Simulation summary

IrAsI (P3m1) | PBE+D3(BJ) (remark: doubtful) | c-axis length 5.350 angstrom
BaCu₂O₂ (No. 141) | DFT-r2SCAN (remark: doubtful) | c-axis length 10.06 angstrom [experiment: a = 5.722, c = 10.064 Å (diffraction)]
HfSe2 (P-3m1), N substituting for Se, under -0.5% of biaxial strain in the (0001) plane, 12.5% N | PBE+D3(BJ) | c-axis length 5.943 angstrom | mean dopant-site bond length (CN = 3) 2.054 angstrom | change in average atomic volume -2.502 %
HgS (No. 154), bismuth-on-sulfur substitution (BiS), 1 in every 12 substituted | DFT-PBE | c-axis length 9.795 angstrom | mean dopant-site bond length (CN = 2) 2.772 angstrom | change in average atomic volume 4.069 %
TiPtSe₂Te₂ (No. 156), bismuth-on-tellurium substitution (BiTe) (site 2 of 4), Bi doping level: 8.33% | PBE+D3(BJ) (remark: doubtful) | c-axis length 22.18 angstrom
HfZrS2Se2 (P3m1), N substituting for S (next to 3 Zr), 1 in 8 | PBE+D3(BJ) (remark: doubtful) | c-axis length 11.86 angstrom
GeO2 (I41/amd), P substituting for O, 1 in 20 | DFT-PBEsol | c-axis length 9.123 angstrom | mean dopant-site bond length (CN = 3) 2.240 angstrom | change in average atomic volume 5.218 %
CaMnFeAs₂ (No. 119) | DFT-PBEsol (remark: doubtful) | c-axis length 11.58 angstrom
beta-GaS (No. 194), selenium-on-sulfur substitution (SeS), 1 in every 16 substituted | r²SCAN+D3(BJ) (remark: doubtful) | c-axis length 15.60 angstrom
LiGaS₂ (No. 122) | DFT-PBEsol (remark: doubtful) | c-axis length 10.29 angstrom | mean nearest-neighbour distance 2.329 angstrom
ZrSi₅N₈ (No. 82), vanadium-on-silicon substitution (site 1 of 2), 1 in every 10 substituted | DFT-PBE | c-axis length 6.666 angstrom | mean dopant-site bond length (CN = 4) 1.901 angstrom | change in average atomic volume 0.953 %
GaBi (No. 129), cadmium-on-gallium substitution (CdGa), Cd doping level: 25% | DFT-PBE (remark: doubtful) | c-axis length 5.171 angstrom
ordered CdS₀.₅Se₀.₅ (No. 156), antimony-on-cadmium substitution (SbCd) (next to 3 S and 1 Se), Sb doping level: 25% | DFT-PBE | c-axis length 7.367 angstrom | mean dopant-site bond length (CN = 4) 2.891 angstrom | change in average atomic volume 2.265 %
CsLi3S2 (P-3m1) | DFT-r2SCAN (remark: doubtful) | c-axis length 6.362 angstrom
beta-Si3N4 (P63/m), In substituting for Si, 16.7% In | DFT-r2SCAN | c-axis length 2.958 angstrom | mean dopant-site bond length (CN = 4) 2.036 angstrom | change in average atomic volume 8.914 %
CdGeBi2 (P-4m2), Sn substituting for Bi, 25% Sn | DFT (LDA) | c-axis length 5.823 angstrom | mean dopant-site bond length (CN = 4) 2.968 angstrom | change in average atomic volume -2.848 %